Computed values

## Al2 Bi3 In3 P2 (space group R3m), cell parameters taken from In$_3$Al$_2$P$_2$Sb$_3$
r²SCAN results
remark: without LO-TO splitting
top zone-centre optical mode: 330 cm-1

## Ag1 Au1 In1 Pd1 (space group I$\bar{4}$m2), biaxially strained by -1.2% in the (100) plane
TM results
volume: 17 Å3/atom

## Ru2AlSi (space group Fm-3m), +1% uniaxial strain along [110]
PBEsol results
remark: without LO-TO splitting
top zone-centre optical mode: 359 cm-1

## Ge2 O7 Sc1 Y1 (space group C2), biaxially strained by -0.8% in the (001) plane
PBEsol results
volume: 13 Å3/atom

## Ni2B (space group I4/mcm), +2% biaxial strain in the (001) plane, other dimensions held
r²SCAN results
remark: without LO-TO splitting
top zone-centre optical mode: 450 cm-1

## Co1 Ga1 Ir1 Sc1 (space group F$\bar{4}$3m)
PBEsol+DMFT results
maximum long-time d-shell magnetic moment in the paramagnetic phase: 0.171 Bohr magnetons
max. d-shell μ$_{inst}$: 1.432 Bohr magnetons
quasiparticle mass enhancement: 1.378

## Ga4 In1 P5 (space group R3m)
r²SCAN results
static dielectric constant κ: 12

## C2 Ge1 Si5 (space group Amm2), under 4.5 GPa
GFN1-xTB (tight binding) results
volume: 16 Å3/atom

## Pb7 Se5 Te2 (space group R$\bar{3}$m)
PET-MAD-S 1.6 (machine-learned potential) results
remark: without LO-TO splitting
top zone-centre optical mode: 145 cm-1

## Au2 Ca1 Ga2 Sc1 (space group P$\bar{3}$m1), under 8 GPa
r²SCAN results
volume: 18 Å3/atom

## Hf2SnSe4Te2 (space group P3m1)
rVV10 results
second-order elastic constant C$_{33}$: 38.33 GPa
second-order elastic constant C$_{44}$: 6.46 GPa
Poisson's ratio (Hill): 0.295

## Al1 Ga1 N5 Sc3 (space group R3m)
HSEsol results
calculated minimum vertical band gap: 3.632 eV

## Ca1 Cu1 Ga6 (space group P4/mmm)
r²SCAN results
heat of formation: -0.3 eV atom⁻¹

## In2 Li1 Ru1 (space group Fm$\bar{3}$m)
vdW-DF results
lowest optical phonon frequency at Γ (imaginary shown as negative): 126.6 cm-1

## Cu1 Ir1 Zr1 (space group Cmcm)
r²SCAN results
heat of formation: -0.7 eV atom⁻¹

## Ta5WCN5 (space group P3m1)
r²SCAN results
room-temperature resistivity: 56 μΩ-cm

## Ag1 Au1 Ni2 (space group P2/m)
PBEsol results
lowest optical phonon frequency at Γ (imaginary shown as negative): 22.24 cm-1

## La2 S1 Te2 (space group R$\bar{3}$m)
r2SCAN+D3(BJ) results
lowest optical phonon frequency at Γ (imaginary shown as negative): 42.61 cm-1

## Al2 O6 W1 (space group P$\bar{3}$1m), under 5 GPa
PBEsol results
lowest optical phonon frequency at Γ (imaginary shown as negative): 262.4 cm-1
mean phonon thermal conductivity κ$_{ph}$ at a temperature of 300 K: 28.01 W m⁻¹ K⁻¹
basal-plane (⊥ c) lattice thermal conductivity at T = 300 K: 26.49 W m⁻¹ K⁻¹
lattice thermal conductivity κ$_L$ along c at 300 K: 31.06 W m⁻¹ K⁻¹
direction-averaged lattice contribution to the thermal conductivity at 300 K with every element isotopically pure: 28.35 W m⁻¹ K⁻¹

## 1T-TiSe2 (space group P-3m1)
rVV10 results
volume: 22 Å3/atom
measured: volume 21.60 Å³/atom (diffraction)

## Cs4Mg2Cd2As3P (space group Fmm2)
r²SCAN results
calculated minimum vertical band gap: 1.103 eV

## SrCaPbSnO6 (space group Pc)
r2SCAN+rVV10 results
heat of formation: -2.3 eV atom⁻¹

## Ga1 Zn2 Zr1 (space group I4/mmm)
r2SCAN-L results
heat of formation: -0.2 eV atom⁻¹

## ZrNb4 (space group R-3m)
PET-OMAD-S (machine-learned potential) results
B$_0$: 129 GPa